DFT results

Compound	Symmetry	System	Method	Remark	Result	lab value
InF₃	Pm-3m	in the ScF₃ lattice	HSEsol	-	theoretical band gap 6.3 eV	unstrained InF3 (R-3c): band gap = 8.2 eV
HfTi3N4	P4/mmm	-	optB88-vdW	-	density of states within about 0.2 eV of the Fermi level 0.415 states/eV per atom	-
NiTaC2	Pnma	-	PBE	-	volume 10 Å³ per atom	-
V₂Hf₃N₅	R-3m	(0001) plane strained biaxially by +1%	PBEsol	-	volume 10 Å³ per atom	-
Zn₅CdS₆	P3m1	0.5 GPa	r²SCAN	-	hole mass (harmonic mean over directions) 0.624 m_e	-
PbF₂	Fm-3m	-	PBE	without LO-TO splitting	top optical phonon 238 cm⁻¹	highest zone-centre phonon = 257 cm⁻¹ (300 K, Raman scattering)
Ga₂Pd₂Sr	I4/mmm	-	r²SCAN	-	density of states within about 0.2 eV of the Fermi level 0.531 states/eV per atom	-
zinc-blende ZnS	F-43m	-	HSE06	-	theoretical smallest direct gap 2.928 eV	band gap = 3.68 eV (zinc blende, direct, bulk)
HfGeSi₂O₈	P3m1	1.5 GPa	HSE06@PBE	-	theoretical smallest direct gap 6.029 eV	-
NbPb₂ScO₆	Amm2	-	PBEsol	doubtful	shortest distance from Pb to its first shell of neighbours 2.390 Å	-
Cd3Zn3Se2Te4	P3m1	-	PET-MAD-S 1.6 (machine-learned potential)	-	bulk modulus 44 GPa	-
19H-SiC	-	-	Tersoff (force field)	-	volume 10 Å³ per atom	volume = 10.34 Å³/atom (diffraction)
AlGaCu₂S₄	I-4	in the Cu₂GaAlSe₄ lattice	PBEsol+D3	-	theoretical band gap 0.7 eV	-
PtTiSi₂	Pmn2₁	(001) plane strained biaxially by -1.5%	PBEsol	-	density of states within about 0.2 eV of the Fermi level 0.440 states/eV per atom	-
GaInSc₂O₆	P-6m2	-	MACE-MPA-0+D3(BJ) (machine-learned potential)	-	bulk modulus 167 GPa	-
CrTiCSi	R3m	-	r²SCAN	-	density 4.902 g/cm³; mean distance to the nearest neighbour 2.148 Å; lattice constant a 2.962 Å; lattice constant c 18.73 Å; mean distance from the Cr site to its 3 nearest neighbours 1.976 Å	-
AlLaO₃	Imma	-	LDA (VWN)	doubtful: it includes the strain energy of another functional's geometry	energy relative to the R-3c structure -0.06 meV/atom	-
Cu₇AgO₄	P2/m	-	MACE-MPA-0+D3(BJ) (machine-learned potential)	-	volume 13 Å³ per atom	-
AlAgPtRu	P4/nmm	-	PBEsol	-	density of states within about 0.4 eV of the Fermi level 0.868 states/eV per atom; spin polarisation near the Fermi level -6.20 %; energy relative to the F-43m order 13.76 meV/atom	-
NaTi2CSb	P4/mmm	-	MACE-MPA-0 (machine-learned potential)	-	energy of formation -0.2 eV per atom	-
MnTiCa₂O₆	Fm-3m	-	HSE06	not the ground state	largest spin moment on one atom 2.807 μB	-
Fe₄Mn	R-3m	-	PBEsol	doubtful	volume 10 Å³ per atom	-
RuTiSr₂O₆	P4/mmm	(001) plane strained biaxially by -3%	PBE	-	lattice constant a 5.446 Å; lattice constant c 3.979 Å; density 5.913 g/cm³; mean distance to the nearest neighbour 2.090 Å; shortest distance from Ru to its first shell of neighbours 1.943 Å; longest distance from Ru to its first shell of neighbours 1.990 Å	-
Mn₂OTe	Pmm2	-	PBEsol	doubtful	density of states within about 0.2 eV of the Fermi level 0.259 states/eV per atom	-
Zn₂SeTe	P3m1	-	LDA	-	mean electron mass 0.08 electron masses	-
GaBP₂	P-4m2	in the InBP₂ lattice	PBE	-	shear modulus (Hill average) 65.17 GPa; Young's modulus (Hill average) 142.9 GPa; elastic constant C11 160.6 GPa; elastic constant C12 4.60 GPa; elastic constant C13 11.88 GPa	-
YCd	Pm-3m	on the lattice of YZn	optB88-vdW	doubtful: the average over energy may be far from the value at the Fermi level itself, and can even change the other way	density of states within about 0.2 eV of the Fermi level 1.336 states/eV per atom	-
Nb₃Ta₂C₅	C2/m	in the Ta₂Nb₃N₅ lattice	r²SCAN	-	density of states within about 0.2 eV of the Fermi level 0.309 states/eV per atom	-
Pb4SSe3	P4/mmm	-3% uniaxial strain along [001]	PBE	-	theoretical smallest direct gap 0.237 eV	-
TiCu₂MgTe₄	I-4	-	PBEsol	doubtful	hole mass (harmonic mean over directions) 0.865 m_e	-
SnZrSSe₃	-	isolated sheet	PBE	-	mean distance to the nearest neighbour 2.595 Å; height between the outermost atoms 3.182 Å; lattice constant a 3.770 Å; lattice constant b 6.822 Å; mean distance from the Zr site to its 6 nearest neighbours 2.691 Å	-
TiO₂	P4₂nm	-	PBEsol+U	doubtful	mean electron mass 0.95 electron masses	TiO2 (anatase, I41/amd): electron mass = 1 m_e (smallest effective mass, slightly oxygen-deficient)